Calculated properties

HSE06@PBE run on YTlSe2 (R-3m) finished: calculated smallest direct gap = 2.540 eV
GW (G₀W₀@PBE) run on ZrPtGe (F-43m), (111) in-plane biaxial strain of -1% finished: calculated smallest direct gap = 2.375 eV
GW (G₀W₀@PBE) run on rock-salt CaS (Fm-3m), +1.5% biaxial strain in the (001) plane, other dimensions held finished: calculated smallest direct gap = 5.013 eV [measured: unstrained CaS (NaCl structure, Fm-3m): smallest direct gap = 5.34 eV (2 K, at X)]
DFT-LDA run on Na3As-type Na3Sb, (0001) in-plane biaxial strain of +2% finished: calculated smallest direct gap = 0.440 eV [measured: unstrained Na3Sb (α, P63/mmc): band gap = 1.1 eV]
DFT-LDA run on rock-salt SrTe (Fm-3m), +3.6% biaxial strain in the (111) plane finished: calculated smallest direct gap = 2.132 eV [measured: unstrained SrTe (Fm-3m): smallest direct gap = 3.6 eV (optical spectroscopy)]
DFT (PBE) run on rock-salt SrSe (Fm-3m) finished: calculated smallest direct gap = 2.991 eV [measured: smallest direct gap = 4.47 eV (single crystal, optical spectra)]
DFT-LDA run on MgZnO2 (R-3m) finished: calculated smallest direct gap = 3.237 eV [measured: MgZnO2 (alloy, P63mc): band gap = 4.5 eV (film)]
DFT (PBEsol) run on SiGe (Pmma) finished: calculated smallest direct gap = 0.481 eV